Sr(SCN)2 (C2/c): calculated and measured properties

### Volume
| source | value | notes |
|---|---|---|
| experiment | 19.12 Å³/atom | diffraction |
| r2SCAN | 19.22 Å³/atom | calculated |
| SevenNet-l3i5 (machine-learned potential) | 20.12 Å³/atom | calculated |
| PET-OMat-S (machine-learned potential) | 19.99 Å³/atom | calculated |
| PBEsol | 18.56 Å³/atom | calculated |
| PET-OMAD-S (machine-learned potential) | 18.62 Å³/atom | calculated |
| HSE06 | 19.71 Å³/atom | calculated |
| PBE | 19.93 Å³/atom | calculated |
| r2SCAN+rVV10 | 18.6 Å³/atom | calculated |